MnTa2O6 (Pbcn): calculated and measured properties

Density. Calculations give 8 g/cm³ with r2SCAN+U. Measurements give 8.1 g/cm³ (tantalite), 8.02 g/cm³ (columbite, X-ray density) and 8.003 g/cm³ (manganotantalite, given as specific gravity).

Volume. Calculations give 11.83 Å³/atom with r2SCAN+U. Measurements give 11.71 Å³/atom (diffraction).

Static dielectric constant. Calculations give 18.7 with r2SCAN+U and HSE06. Experiment gives 20.3 (ceramic, at microwave frequency).